First-principles data

DFT-PBEsol run on TaTe₂ in Pa-3 finished: average volume per atom = 26 Å³ per atom [measured: TaTe2 (C2/m): volume = 26.32 Å³/atom (diffraction)]